Simulation summary

tetragonal AcCrAsF (P4/nmm) / r2SCAN / calculated density: 7.78 g/cm^3 / E_compound − E_competing phases: 40 meV/atom / cohesive energy: 4.84 eV/atom / N(E_F): 0.06 per eV per atom
tetragonal SrGa2Te4 (I-4) / r2SCAN+rVV10 / magnetization M: 0.0 Bohr magnetons per atom
monoclinic Te2S3Br2 (C2) / r2SCAN+D4 / mean atomic volume: 30 Å3/atom
Mn5P2Se2 (Pccm), transition: Néel / PBE force theorem, mean field / mean-field Néel temperature from the magnetic force theorem: 1413 K
monoclinic Ba2SrWO6 (P21/c) / PBEsol / computed minimum vertical gap between the valence and conduction bands: 3.06 eV
CoFe3Al2O8 (C2221) / r2SCAN+U / mean atomic volume: 10 Å3/atom
tetragonal NaAlGe (P4/nmm) / r2SCAN / calculated density: 3.21 g/cm^3 / N(E_F): 0.11 per eV per atom
orthorhombic NaNbB3H (Cmcm) / r2SCAN / formation enthalpy: -0.5 eV/atom
tetragonal FeGeSb2 (I-42d) / r2SCAN / mean atomic volume: 28 Å3/atom
orthorhombic Sc2NiIn2Sn4 (Cmmm) / r2SCAN / calculated density: 7.10 g/cm^3 / E_compound − E_competing phases: 8 meV/atom / cohesive energy: 3.77 eV/atom / N(E_F): 0.437 per eV per atom
hexagonal GdCr3Ge2 (P6/mmm) / r2SCAN / maximum atomic magnetic moment μ_max: 7.20 Bohr magnetons / magnetic polarization J: 0.00 T / magnitude of the spin polarisation of the Fermi-level density of states: 0.0 %
monoclinic Ti3Ta2N6 (C2/m) / r2SCAN / mean atomic volume: 10 Å3/atom
TaNi2 (Fd-3m) / r2SCAN / magnetization M: 0.4 Bohr magnetons per atom
monoclinic Na5Rh2RuO8 (C2/m) / r2SCAN (remark: the magnetic order is undecided) / maximum atomic magnetic moment μ_max: 1.18 Bohr magnetons / magnetic polarization J: 0.09 T / magnitude of the spin polarisation of the Fermi-level density of states: 22 % / energy of the lowest non-ferromagnetic order relative to the ferromagnetic state: 0.0 meV per magnetic atom
orthorhombic V5Ir2Si (Pmm2), spin-paired calculation / r2SCAN / formation enthalpy: -0.6 eV/atom
monoclinic La2BrCl2 (C2/m) / r2SCAN / computed minimum vertical gap between the valence and conduction bands: 0.49 eV
monoclinic Li5Fe2N4 (C2) / r2SCAN / formation enthalpy: -0.4 eV/atom
tetragonal CaCuAuGa2 (P4/nmm) / r2SCAN / calculated density: 7.72 g/cm^3 / E_compound − E_competing phases: 37 meV/atom / cohesive energy: 3.50 eV/atom / N(E_F): 0.43 per eV per atom
hexagonal strontium tungsten oxide (P6222) / HSE06 / computed minimum vertical gap between the valence and conduction bands: 6.25 eV
tetragonal BaMgCdAs2 (I-4m2) / r2SCAN+rVV10 / formation enthalpy: -0.9 eV/atom
monoclinic PCl4 (P21) / r2SCAN+D4 / calculated density: 2.09 g/cm^3
orthorhombic DyRuB2 (Pnma) / PBE / calculated density: 9.49 g/cm^3 / E_compound − E_competing phases: -13 meV/atom / N(E_F): 0.70 per eV per atom
cubic dipotassium dodecahydrododecaborate (Fm-3) / r2SCAN / mean atomic volume: 11 Å3/atom [measured: volume = 11.55 Å³/atom (diffraction)]
tetragonal TlCo2Se2 (I4/mmm) / PBEsol / mean atomic volume: 19 Å3/atom [measured: volume = 19.73 Å³/atom (diffraction)]